First-principles data

PET-MAD-S 1.6 (machine-learned potential) run on hcp Cu (space group P63/mmc) finished: cell volume per atom = 11.5 A^3/atom [experiment: Cu (Fm-3m): volume 11.81 Å³/atom (diffraction)]
DFT-PBEsol run on CaGeTe2 (space group Fd-3m) finished: cell volume per atom = 28.7 A^3/atom
mBEEF run on BaMgAu (space group P4/nmm) finished: cell volume per atom = 32.2 A^3/atom
SevenNet-l3i5 (machine-learned potential) run on Sr2RuZrO6 (space group P4/mmm) finished: cell volume per atom = 13.7 A^3/atom
DFT-HSE06 run on MgWN2 (space group P63/mmc), +1% (0001) biaxial strain finished: cell volume per atom = 9.8 A^3/atom
HISS run on Mg3BeN2O (space group P4/mmm) finished: cell volume per atom = 10.1 A^3/atom
DFT-r2SCAN run on Mg4SnTe5 (space group Imm2) finished: cell volume per atom = 35.8 A^3/atom
PET-MAD-S 1.6 (machine-learned potential) run on Ga7N2P2As3 (space group R3m) finished: cell volume per atom = 18.6 A^3/atom